[MACE-MPA-0 (machine-learned potential)] Sc2SnGeO7 in Cm (remark: doubtful: the cell and its end members may not have kept one structure): enthalpy of mixing ΔH_mix from the C2/m end members Sc2Ge2O7 and Sc2Sn2O7 = -0.919 meV/atom
[GGA-PBEsol] Sn2PbSi in C2, with the lattice vectors of Sn2GeSi: density of electronic states g(E) within roughly 0.2 eV on either side of the Fermi level = 0.058 states/eV per atom
[HSE] In3Al4P4As3 in R3m, at a pressure of 2 GPa: lowest zone-center optical phonon frequency (negative if imaginary) = 34.47 cm^-1
[AM05] face-centered cubic platinum: volume per atom = 14.9 Å³ per atom; vs expt.: volume 15.09 Å³/atom (diffraction)
[r²SCAN] BaPbSe2 in R-3m (remark: without LO-TO splitting): top zone-centre optical mode = 142 cm^-1
[r²SCAN] Cs2ThBr3Cl2I in Fmm2: volume per atom = 40.8 Å³ per atom
[MACE-MPA-0 (machine-learned potential)] Ge2Si3C2 in R3m, at a pressure of 6 GPa: lowest zone-center optical phonon frequency (negative if imaginary) = 36.26 cm^-1
[WC] lonsdaleite elemental silicon, under uniaxial strain of +0.5% in the [0001] direction (remark: without LO-TO splitting): top zone-centre optical mode = 509 cm^-1; vs expt.: unstrained Si (4-layer polytype, P63/mmc): highest zone-centre phonon 516 cm⁻¹ (powder, Raman at room temperature)
[r²SCAN] Ta4Nb4MnFe in Cmmm: volume per atom = 16.4 Å³ per atom
[r²SCAN] FePtNi4 in P2/m: computed energy band gap = 0.00 eV
[r²SCAN] Na2BiInS4 in P2/m: mass density = 4.591 g/cm3, nearest-neighbor distance averaged over all atoms = 2.753 Å, a = 6.843 Å, lattice constant b = 3.931 Å, c-axis length = 7.070 Å, conventional-cell β = 108.7 °
[PET-MAD-S 1.6 (machine-learned potential)] ordered Ga0.6In0.4As0.8Sb0.2 in Cm: GH = 31.86 GPa, isotropic Young's modulus in the Voigt–Reuss–Hill (VRH) scheme = 80.35 GPa, Hill-averaged Poisson ratio = 0.261, Vickers hardness predicted by an empirical model = 4.810 GPa, longitudinal wave speed cL in a polycrystal = 4.245 km/s, isotropic aggregate VS = 2.413 km/s
[r²SCAN] BiNbO4 in C2/c, -2% biaxial strain in the (001) plane: volume per atom = 12.9 Å³ per atom; vs expt.: unstrained BiNbO4 (P-1): volume 13.55 Å³/atom (diffraction)
[DFT-LDA] TiZrSnS2Se4 in Cm: density of electronic states g(E) within roughly 0.4 eV on either side of the Fermi level = 0.242 states/eV per atom
[r²SCAN] PbGe2Si3N8 in R-3m: computed smallest direct gap = 1.360 eV
[BEEF-vdW] thallium tetrafluoroaluminate in P4/mmm: volume per atom = 15.2 Å³ per atom; vs expt.: volume 14.36 Å³/atom (diffraction)
[WC] Ga3BP4 in Amm2 (remark: doubtful): me* = 0.40 m_0
[GGA-PBEsol] ordered Zr0.5Ti0.5O2 in Pmc21 (remark: without LO-TO splitting): top zone-centre optical mode = 965 cm^-1; vs expt.: Zr0.5Ti0.5O2 (zirconium titanate, Zr/Ti disordered, Pbcn): highest zone-centre phonon 790 cm⁻¹ (powder, Raman spectroscopy)
[r²SCAN] TaCoCuAl in F-43m: mass density = 10.37 g/cm3, nearest-neighbor distance averaged over all atoms = 2.580 Å, a = 5.959 Å, mean bond length between the Co site and its 8 nearest neighbours = 2.580 Å
[GGA-PBEsol] Hf4PtAg in P4/mmm: heat of formation = -0.43 eV per atom
[PET-OMAD-S (machine-learned potential)] BaO in P63/mmc, at 6 GPa: volume per atom = 22.4 Å³ per atom
[WC] L12 PtNi3 in Pm-3m: density of electronic states g(E) within roughly 0.2 eV on either side of the Fermi level = 1.633 states/eV per atom, mean magnitude of the group velocity on the Fermi surface = 2.544 10⁵ m/s, spin polarization near the Fermi level = -62.48 %, maximum site-projected spin moment = 0.709 μB
[optB88-vdW] Sc2SeI4 in I4/mmm: lowest zone-center optical phonon frequency (negative if imaginary) = -93.46 cm^-1
[r²SCAN] zincblende gallium(III) antimonide, at a pressure of 1.5 GPa: volume per atom = 28.1 Å³ per atom
[r²SCAN+SOC] Hf2Ta3Pt in R-3m: heat of formation = -0.39 eV per atom
[SCAN] PdCu2In in P4/mmm: volume per atom = 14.4 Å³ per atom
[HSE] Si3CGe2 in I-4m2, under uniaxial strain of -2.4% in the [110] direction: strain energy per atom = 4.644 meV/atom, applied uniaxial stress (σ > 0 for tension) = -3.577 GPa
[MACE-MPA-0 (machine-learned potential)] Sc3PdNi2 in P4/mmm (remark: without LO-TO splitting): top zone-centre optical mode = 216 cm^-1
[r²SCAN+rVV10] AuInBi in P63mc: density of electronic states g(E) within roughly 0.2 eV on either side of the Fermi level = 0.462 states/eV per atom
[MN15-L] VSnSSe3 in Cm: density of electronic states g(E) within roughly 0.2 eV on either side of the Fermi level = 0.359 states/eV per atom, spin polarization near the Fermi level = 96.18 %, maximum site-projected spin moment = 1.828 μB
[HSE12] Hg3CdSe2Te2 in R3m, on the lattice of Hg3ZnSe2Te2: computed energy band gap = 0.19 eV
[PET-OMat-S+D3(BJ) (machine-learned potential)] Mo2WSe6 in Cm: volume per atom = 19.8 Å³ per atom